Task: estimate the MACE-MPA-0 (machine-learned potential) result for AuCr2FeO4 (space group C2/m).
Answer: cell volume per atom 12.1 Å3/atom

Q: What does GGA-PBE give for SnGeTe2 (space group C2/m) (C2/m ordered phase)?
A: The cell volume per atom is 30.2 Å3/atom.

Q: What does MACE-MPA-0 (machine-learned potential) give for spinel CuCrTiS4 (space group Imma) ((100)-plane biaxial strain: +1%)?
A: The cell volume per atom is 18.0 Å3/atom.

Task: estimate the GGA-PBEsol result for NaAuH2O2 (space group Pm) (under 4 GPa pressure).
Answer: cell volume per atom 10.0 Å3/atom

Task: estimate the GGA-PBE result for GaScN2 (space group P-4m2).
Answer: cell volume per atom 13.2 Å3/atom

Q: What does SevenNet-l3i5 (machine-learned potential) give for VCrN2 (space group P4/mmm)?
A: The cell volume per atom is 8.8 Å3/atom.

Task: estimate the r2SCAN meta-GGA result for MgLi2P (space group Pnma).
Answer: cell volume per atom 16.8 Å3/atom

Q: What does rev-vdW-DF2 give for ScGe2SbTe5 (space group P3m1) (uniaxial [1-100] strain of -0.5%)?
A: The cell volume per atom is 29.1 Å3/atom.

Q: What does MACE-MPA-0 (machine-learned potential) give for ZrHfO4 (space group P2_1/m) (under 6 GPa pressure)?
A: The cell volume per atom is 11.2 Å3/atom.

Task: estimate the SevenNet-l3i5 (machine-learned potential) result for GaB3As2Sb2 (space group P3m1) (uniaxial [0001] strain of +1.6%).
Answer: cell volume per atom 18.1 Å3/atom

Task: estimate the DFT-LDA result for GaBSb2 (space group R3m).
Answer: cell volume per atom 22.4 Å3/atom

Q: What does GGA-PBEsol give for ZrO2 (space group P4_2/nmc) (uniaxial [001] strain of +1%)?
A: The cell volume per atom is 11.2 Å3/atom.
Experiment gives unstrained ZrO2 (P42/nmc) a volume of 11.16 Å³/atom (diffraction).

Q: What does r2SCAN meta-GGA give for HfZr2TiN4 (space group Pmm2) ((001)-plane biaxial strain: -3%)?
A: The cell volume per atom is 10.9 Å3/atom.

Q: What does PBE+D3 give for AlBAs2 (space group P-6m2)?
A: The cell volume per atom is 26.2 Å3/atom.

Q: What does GGA-PBEsol give for CsSr2AsI2 (space group P-6m2)?
A: The cell volume per atom is 39.5 Å3/atom.

Task: estimate the DFT-LDA result for PbHgSe2 (space group P3m1).
Answer: cell volume per atom 32.1 Å3/atom

Task: estimate the PET-OMAD-S (machine-learned potential) result for RbSrBr2I (space group P4/mmm).
Answer: cell volume per atom 43.8 Å3/atom

Task: estimate the GGA-PBEsol result for SrBaZr2O6 (space group P4/mmm) (-0.75% uniaxial strain along [100]).
Answer: cell volume per atom 14.3 Å3/atom

Q: What does GGA-PBE give for TlGaTe2 (space group I4/mcm) (uniaxial [001] strain of -4.5%)?
A: The cell volume per atom is 31.5 Å3/atom.
When unstrained TlGaTe2 (I4/mcm) is measured, the volume is 30.48 Å³/atom (diffraction).

Q: What does PET-OMat-S (machine-learned potential) give for CoAuAg2 (space group Pmm2)?
A: The cell volume per atom is 16.3 Å3/atom.

Task: estimate the PET-OMat-S (machine-learned potential) result for K3Na3Bi2 (space group P-6m2).
Answer: cell volume per atom 39.6 Å3/atom

Task: estimate the GGA-PBE result for Hf2ZrO6 (space group Immm).
Answer: cell volume per atom 11.0 Å3/atom

Q: What does GGA-PBEsol give for Zr2Fe3Ga (space group P63/mmc) (+1.6% biaxial strain in the (10-10) plane)?
A: The cell volume per atom is 14.6 Å3/atom.

Q: What does GGA-PBEsol give for Sc2GaAlN4 (space group Imm2)?
A: The cell volume per atom is 10.2 Å3/atom.